Calculated properties

Ra₃Au₂ (P4/mbm); DFT-r2SCAN; ΔE_f: -0.6 eV/atom
Na₂O₂ (P6̄2m); r2SCAN+rVV10; ΔE_f: -1.2 eV/atom [experimental value: formation enthalpy = -504.6 kJ/mol (298 K)]
ordered Mg₀.₇₅Zn₀.₂₅O (Cmmm); DFT-HSE06; ΔE_f: -2.5 eV/atom
KW₃Se₉ (P1); r2SCAN+rVV10; ΔE_f: -0.5 eV/atom
Na2Ti4O9 (C2/m); DFT-r2SCAN; ΔE_f: -3.1 eV/atom
HfTi2Ir2B2 (Cmmm); DFT-r2SCAN; ΔE_f: -1.0 eV/atom
HfTiNi (Fmmm); DFT-r2SCAN; ΔE_f: -0.3 eV/atom
Rb2PdH3Br3 (P31m); DFT-r2SCAN; ΔE_f: -0.9 eV/atom
Ge2Te3I4 (P-3m1); r2SCAN+D4; ΔE_f: -0.2 eV/atom
Li₂SiN₂ (P4₂/nmc); r2SCAN+rVV10; ΔE_f: -0.9 eV/atom
CuHfTaS₅ (P2₁/m); r2SCAN+rVV10; ΔE_f: -1.2 eV/atom
NaSrAs (P6̄2m); DFT-r2SCAN; ΔE_f: -1.1 eV/atom
IrZnGa2 (Fm-3m); DFT-r2SCAN; ΔE_f: -0.1 eV/atom
BaZnAsP (Imm2); r2SCAN+rVV10; ΔE_f: -0.9 eV/atom
MgPd₆SnB (F4̄3m); DFT-r2SCAN; ΔE_f: -0.5 eV/atom
CsPdTlP₂ (Cmcm); r2SCAN+rVV10; ΔE_f: -0.4 eV/atom
LiGaSiTe₄ (I4̄); r2SCAN+rVV10; ΔE_f: -0.4 eV/atom
ThBC (C2/m); r2SCAN+rVV10; ΔE_f: -0.6 eV/atom
Mg₂AsI (R3̄m); r2SCAN+rVV10; ΔE_f: -0.9 eV/atom
CaMgCd (P4/nmm); DFT-r2SCAN; ΔE_f: -0.3 eV/atom
InSn₂Br₅ (I4/mcm); r2SCAN+rVV10; ΔE_f: -0.8 eV/atom
Cs₂VOF₅ (Imm2); r2SCAN+rVV10; ΔE_f: -3.0 eV/atom
B2 PtAl (Pm-3m); r2SCAN+rVV10; ΔE_f: -1.0 eV/atom [experimental value: PtAl (P213): formation enthalpy = -199.9 kJ/mol (quoted from the de Boer and Pretorius compilations)]
YGaC (Cmcm); DFT-r2SCAN; ΔE_f: -0.4 eV/atom